Calculated properties

## SrGeF (space group R-3m)
PBEsol+D3 results
remark: without LO-TO splitting
highest phonon wavenumber at q = 0 (without LO–TO splitting): 290 cm-1

## Hf3V3GeSi2 (space group No. 189)
DFT-PBEsol results
remark: without LO-TO splitting
highest phonon wavenumber at q = 0 (without LO–TO splitting): 364 cm-1

## HfNb2Ta6C6 (space group No. 71)
PET-MAD-S 1.6 (machine-learned potential) results
remark: without LO-TO splitting
highest phonon wavenumber at q = 0 (without LO–TO splitting): 666 cm-1

## PdTaF6 (space group No. 225)
SOGGA results
remark: without LO-TO splitting
highest phonon wavenumber at q = 0 (without LO–TO splitting): 675 cm-1

## ScCoSiC (space group Pmc21)
MACE-MPA-0 (machine-learned potential) results
remark: without LO-TO splitting
highest phonon wavenumber at q = 0 (without LO–TO splitting): 761 cm-1

## BaPtBiO6 (space group P312)
SevenNet-0 (machine-learned potential) results
remark: without LO-TO splitting
highest phonon wavenumber at q = 0 (without LO–TO splitting): 564 cm-1

## LaCN2Cl (space group P21/m), -2.4% biaxial strain in the (001) plane
DFT-PBEsol results
remark: without LO-TO splitting
highest phonon wavenumber at q = 0 (without LO–TO splitting): 2101 cm-1

## Cs2AgBiBr6 (space group Fm-3m), +1.2% biaxial strain in the (001) plane
DFT-PBEsol results
remark: without LO-TO splitting
highest phonon wavenumber at q = 0 (without LO–TO splitting): 172 cm-1
expt.: unstrained Cs2AgBiBr6 (Fm-3m): highest zone-centre phonon 175 cm⁻¹ (single crystal, Raman spectroscopy at 532 nm)

## Ba3PbS4 (space group P4/mmm)
PET-OMat-S (machine-learned potential) results
remark: without LO-TO splitting
highest phonon wavenumber at q = 0 (without LO–TO splitting): 245 cm-1

## In3S4 (space group No. 12)
PET-OMat-S (machine-learned potential) results
remark: without LO-TO splitting
highest phonon wavenumber at q = 0 (without LO–TO splitting): 266 cm-1

## ZnInAsSe (space group No. 160)
DFT-PBEsol results
remark: without LO-TO splitting
highest phonon wavenumber at q = 0 (without LO–TO splitting): 231 cm-1

## CuAl2AsSe2 (space group I-4m2)
PET-MAD-S 1.6 (machine-learned potential) results
remark: without LO-TO splitting
highest phonon wavenumber at q = 0 (without LO–TO splitting): 396 cm-1

## Zr3TaAl2C2 (space group No. 164)
PET-MAD-S 1.6 (machine-learned potential) results
remark: without LO-TO splitting
highest phonon wavenumber at q = 0 (without LO–TO splitting): 597 cm-1

## ZrAg3S4 (space group No. 215)
DFT-PBEsol results
remark: without LO-TO splitting
highest phonon wavenumber at q = 0 (without LO–TO splitting): 377 cm-1

## 1T-HfTe2 (space group P-3m1)
r²SCAN+D3(BJ) results
remark: without LO-TO splitting
highest phonon wavenumber at q = 0 (without LO–TO splitting): 182 cm-1

## FePd4Co4 (space group No. 12)
PET-OMat-S (machine-learned potential) results
remark: without LO-TO splitting
highest phonon wavenumber at q = 0 (without LO–TO splitting): 236 cm-1

## CrBrI2 (space group No. 63)
rVV10 results
remark: not the ground state; without LO-TO splitting
highest phonon wavenumber at q = 0 (without LO–TO splitting): 287 cm-1

## RhZn7 (space group Fm-3m)
MACE-MPA-0 (machine-learned potential) results
remark: without LO-TO splitting
highest phonon wavenumber at q = 0 (without LO–TO splitting): 186 cm-1

## In4Sb2Se9 (space group No. 8)
PET-OMAD-S+D3(BJ) (machine-learned potential) results
remark: without LO-TO splitting
highest phonon wavenumber at q = 0 (without LO–TO splitting): 214 cm-1

## NaCaTlGe (space group F-43m)
rev-vdW-DF2 results
remark: without LO-TO splitting
highest phonon wavenumber at q = 0 (without LO–TO splitting): 175 cm-1

## AuCu5P (space group P4/mmm)
PET-OMat-S (machine-learned potential) results
remark: without LO-TO splitting
highest phonon wavenumber at q = 0 (without LO–TO splitting): 310 cm-1

## Ag2ZnSiTe4 (space group No. 82)
DFT-r2SCAN results
remark: without LO-TO splitting
highest phonon wavenumber at q = 0 (without LO–TO splitting): 336 cm-1

## ZrRuIr2 (space group No. 123)
MACE-MPA-0 (machine-learned potential) results
remark: without LO-TO splitting
highest phonon wavenumber at q = 0 (without LO–TO splitting): 195 cm-1

## Pu (space group No. 70)
DFT-PBEsol results
remark: without LO-TO splitting
highest phonon wavenumber at q = 0 (without LO–TO splitting): 209 cm-1